Computed values

According to PBEsol, IrPtAl2 in P-3m1 (3 + 3 superlattice) has a ΔHf of -0.92 eV/atom. According to M08-SO, tetragonal SrCdBiH in P4/nmm, No. 129 has a median energy of optical excitations of 5.651 eV. At the r²SCAN level, cubic Y3GaC in Pm-3m, No. 221 shows a ΔHf of -0.66 eV/atom. According to r²SCAN, triclinic Y4PdAuPb2 in P-1, No. 2 (2/2 superlattice) has a cell volume per atom of 26.2 Å³ per atom. At the r2SCAN+rVV10 level, 3R-WSe2 in R3m shows a cell volume per atom of 20.7 Å³ per atom. In the lab, WSe2 (P63/mmc) shows a volume of 20.26 Å³/atom (diffraction). According to HSE06, orthorhombic Ga2AlInPAs3 in Pmm2, No. 25 (2/2 superlattice) has an average distance between In and its 4 nearest neighbours of 2.582 Å. At the PBEsol+DMFT level, tetragonal Ni2Al3 in I4/mmm, No. 139 shows a highest long-lived on-site d-electron moment in the paramagnetic (PM) phase of 0.024 Bohr magnetons, a largest instantaneous d-shell moment m_inst of 0.927 Bohr magnetons and a quasiparticle mass enhancement 1/Z of 1.101. According to PBEsol, FePtNi in P-6m2 has a density of states N(E) averaged over approximately EF ± 0.4 eV of 0.892 states/eV per atom, a spin polarization near the Fermi level of -38.55 %, a largest single-site spin moment (m_max) of 2.813 Bohr magnetons, an E_MCA (positive: easy axis, negative: easy plane) of -1.587 meV atom⁻¹, a magnetocrystalline anisotropy energy density (positive for an easy axis) of -20.40 MJ/m³ and an element-resolved orbital moment for the most magnetic element of 0.029 Bohr magnetons.